Calculated properties

Formula, Space group, System, Functional, Remark, Result, measured
BeMg3O4, P3m1, -, GGA-PBEsol, -, calculated band gap 3.91 eV, -
Al2S3 (aluminum sulfide), R-3c, -3% isotropic strain within the (0001) plane, PET-MAD-S 1.6 (machine-learned potential), without LO-TO splitting, highest zone-center phonon 449 cm⁻¹, -
InN (indium nitride), -, -, SevenNet-l3i5 (machine-learned potential), -, bulk modulus 126 GPa, "bulk modulus = 140 GPa (wurtzite, 300 K, adiabatic, derived from measured elastic constants)"
Zn3SSeTe, P3m1, -, r²SCAN, -, elastic constant C33 120.5 GPa; elastic constant C44 24.61 GPa; Poisson's ratio (Hill average) 0.296; longitudinal speed of sound in a polycrystal 4.430 km/s; transverse speed of sound in a polycrystal 2.386 km/s; elastic Debye temperature 276.8 K, -
Zn2AsI, R3m, -, r2SCAN+D3(BJ), doubtful: it includes the strain energy of another functional's geometry, formation energy -0.41 eV per atom, -
zinc-blende SiGe, -, -1.6% isotropic strain within the (110) plane, GFN1-xTB (tight binding), without LO-TO splitting, highest zone-center phonon 352 cm⁻¹, "Si0.5Ge0.5 (diamond-type random alloy, Fd-3m): highest zone-centre phonon = 490 cm⁻¹ (film, 300 K, Raman scattering)"
LaLuAl2O6, I-42m, -, SevenNet-0+D3(BJ) (machine-learned potential), -, formation energy -3.43 eV per atom, -
SnMgSiGeN4, Cm, +2% isotropic strain within the (001) plane, PET-OMAD-S (machine-learned potential), -, "energy relative to the unstrained cell 7.584 meV/atom; mean in-plane stress, positive in tension 4.556 GPa", -